First-principles data

1. GaGe (Cm): HISS theoretical band gap 0.00 eV
2. tricalcium aluminate (I4/mmm): r²SCAN lattice constant a 3.655 Å, lattice constant c 18.89 Å, density 3.556 g/cm³, mean distance to the nearest neighbour 1.958 Å; vs experiment: Ca3Al2O6 (cubic, Pa-3): density = 3.02 g/cm³
3. silver thiophosphate (Pmn2₁), +1% biaxial strain in the (100) plane, other dimensions held: PBEsol theoretical band gap 0.90 eV; vs experiment: unstrained Ag3PS4 (Pmn21): band gap = 2.43 eV (powder, diffuse reflectance)
4. TiNbWAl (I4/mmm): SCAN (remark: doubtful: it includes the strain energy of another functional's geometry) energy of formation -0.26 eV/atom
5. LaMg (Cmcm), on the lattice of LaIn: PBEsol lowest optical phonon at the zone centre (negative if imaginary) 43.43 cm⁻¹
6. BaPdZn₂Ga (Imm2), at 2 GPa: PBEsol lowest optical phonon at the zone centre (negative if imaginary) 34.65 cm⁻¹
7. Ga3AlP4 (Pmm2), on the lattice of Ga3AlAs4: HSE06 theoretical smallest direct gap 2.065 eV
8. hexagonal magnesium boron nitride: PBEsol (remark: doubtful) mean electronic relative permittivity 4.191, long-wavelength refractive index (mean over directions) 2.047
9. RuCoNiAl₃ (P4mm), +2% biaxial strain in the (110) plane: WC density of states within about 0.2 eV of the Fermi level 0.405 states/eV per atom
10. MgPbTi₂O₆ (Pmm2): r²SCAN energy of formation -2.77 eV/atom
11. HfAg (P4/nmm): rSCAN volume 19.2 Å³/atom
12. Ti₃Rh (Fm3̄m): LDA (remark: not the ground state) energy of formation -0.41 eV/atom
13. In₄LaY (F4̄3m): PBEsol Drude plasma energy (mean over directions) 3.125 eV, resistivity times mean free path, ρλ (mean over directions) 23.21 10⁻¹⁶ Ω m², Poisson's ratio (Hill average) 0.272, longitudinal speed of sound in a polycrystal 3.862 km/s, transverse speed of sound in a polycrystal 2.162 km/s, elastic Debye temperature 243.8 K
14. RbKAlF5 (Pmmm): TM energy of formation -3.34 eV/atom
15. NbIr (P4/mmm), +1.6% biaxial strain in the (110) plane: vdW-DF-cx density of states within about 0.2 eV of the Fermi level 0.857 states/eV per atom, mean Fermi velocity 6.056 10⁵ m/s, energy relative to the unstrained cell 7.062 meV/atom, mean in-plane stress, positive in tension 4.228 GPa
16. silver tetracyanoborate (P4̄3m): PBEsol energy of formation 0.35 eV/atom